DFT-PBEsol predicts that the (112̄0) face of ordered Ga₀.₅Al₀.₅N (R3m, no. 160) (7.8 Å thick) has a nearest-neighbor distance averaged over all atoms of 1.858 Å, a separation of the film's two opposite outermost atomic planes of 6.408 Å and a minimum atomic pair distance r_min of 1.794 Å.
LAK gives HfZrSi₂O₈ (Imm2, no. 44) (remark: doubtful: it includes the strain energy of another functional's geometry) an E_f of -3.16 eV per atom.
DFT-PBEsol predicts that the (11-20) surface of GeSi5C2 (R3m) (6.5 Å film) has a nearest-neighbor distance averaged over all atoms of 2.063 Å, a separation of the film's two opposite outermost atomic planes of 6.656 Å and a minimum atomic pair distance r_min of 1.806 Å.
PBE+D3(BJ) predicts that a 2D form of alpha-tin monoxide (2 monolayers) has a nearest-neighbor distance averaged over all atoms of 2.248 Å, a height difference Δz between the highest and lowest atoms of 7.157 Å and an average layer-to-layer distance of 4.810 Å.
DFT-PBEsol gives the (001) face of rocksalt indium nitride (4.7 Å thick) a density of states within about 0.2 eV of the Fermi energy of 0.140 states/eV per atom.
DFT-PBE gives the (010) face of ordered In₀.₅Ga₀.₅N (Pmc2₁, no. 26) (5.8 Å thick) an electron affinity χ of 4.23 eV.
DFT-PBE gives the (101̄0) face of NiAs-type molybdenum mononitride (P6₃/mmc, no. 194) (5.0 Å thick) (remark: doubtful: it includes the strain energy of another functional's geometry) a surface energy per unit area of 0.71 J m⁻².
PBE+D3(BJ) gives a sheet of HfTe2 (P-3m1) (3 layers) a cleavage energy Ecl of 0.54 J m⁻².
optB86b-vdW gives the (100) surface of TiNiGeV (Pmn21) (6.3 Å film) a calculated energy band gap of 0.00 eV.
PET-OMAD-S (machine-learned potential) predicts that the (101̄1) face of barium cadmium antimonide (BaCd₂Sb₂) (P3̄m1, no. 164) (7.3 Å thick) has a surface energy per unit area of 0.29 J m⁻².
Experimentally, GeSe (Pnma) has an electron affinity of 4.27 eV (ionisation energy less the band gap). DFT-r2SCAN predicts that a 2D form of alpha-germanium selenide (Pnma, no. 62) (4 monolayers) has an electron affinity χ of 3.70 eV.
rev-vdW-DF2 predicts that a sheet of HfZrSSe2Te (remark: doubtful) has an ionization potential of 5.00 eV.